HfCuAg [I4mm] (same cell size and shape as HfAuAg) was studied in PBEsol, where its near-Fermi-level density of states (DOS, window half-width ≈ 0.2 eV) equals 0.564 states/eV per atom, its ⟨v_F⟩ equals 2.395 10⁵ m/s, its polarization-averaged intraband plasma energy equals 2.626 eV, its free-carrier plasma energy in the ab plane equals 2.787 eV, its ħω_p,c equals 2.270 eV and its mean ρ_0 × λ over crystal directions equals 22.25 10⁻¹⁶ Ω m². NiCuIn [Imma] was studied in LDA, where its near-Fermi-level density of states (DOS, window half-width ≈ 0.2 eV) equals 0.411 states/eV per atom. In2AlNAs2 [P3m1] was studied in vdW-DF-C09, where its near-Fermi-level density of states (DOS, window half-width ≈ 0.2 eV) equals 0.114 states/eV per atom. Sn4SiGe3 [Pmm2] (+2.25% shear strain between [001] and [100]) was studied in mBEEF, where its near-Fermi-level density of states (DOS, window half-width ≈ 0.2 eV) equals 0.064 states/eV per atom. Within vdW-DF-C09, Co2InGe2 [P-3m1] is found to have a near-Fermi-level density of states (DOS, window half-width ≈ 0.2 eV) of 0.366 states/eV per atom. InGa2NAs2 [Imm2] was studied in PBEsol, where its near-Fermi-level density of states (DOS, window half-width ≈ 0.2 eV) equals 0.091 states/eV per atom, its polycrystalline shear modulus in the Voigt-Reuss-Hill approximation equals 40.07 GPa, its Hill-averaged Young's modulus equals 103.7 GPa, its Poisson's ratio ν_H in the Hill approximation equals 0.294, its Vickers hardness (empirical model) equals 6.051 GPa and its longitudinal sound speed in the polycrystalline material equals 4.861 km/s. Within SCAN, HfSe [P63/mmc] is found to have a near-Fermi-level density of states (DOS, window half-width ≈ 0.2 eV) of 0.270 states/eV per atom and a ⟨v_F⟩ of 5.327 10⁵ m/s. Within PBEsol, KPbSb [P4/nmm] is found to have a near-Fermi-level density of states (DOS, window half-width ≈ 0.2 eV) of 0.379 states/eV per atom. RhNiSb [P4/nmm] was studied in PBEsol, where its near-Fermi-level density of states (DOS, window half-width ≈ 0.2 eV) equals 0.166 states/eV per atom, its polycrystalline shear modulus in the Voigt-Reuss-Hill approximation equals 47.29 GPa, its Hill-averaged Young's modulus equals 130.8 GPa, its elastic stiffness c11 equals 230.3 GPa, its elastic stiffness c12 equals 166.4 GPa and its elastic stiffness c13 equals 149.7 GPa. Within SCAN, WPtAgAl [F-43m] is found to have a near-Fermi-level density of states (DOS, window half-width ≈ 0.2 eV) of 1.119 states/eV per atom and a ⟨v_F⟩ of 2.008 10⁵ m/s. CeCuGe [P63/mmc] was studied in AM05, where its near-Fermi-level density of states (DOS, window half-width ≈ 0.2 eV) equals 2.764 states/eV per atom, its spin polarization ratio near the Fermi energy equals 72.93 % and its maximum local spin moment equals 0.667 μB. Measurements on it find an ordered moment of 1.11 μB (for Ce, 1.5 K, neutron powder diffraction). ScPd5Al4 [P4/mmm] was studied in PBEsol, where its near-Fermi-level density of states (DOS, window half-width ≈ 0.2 eV) equals 0.431 states/eV per atom.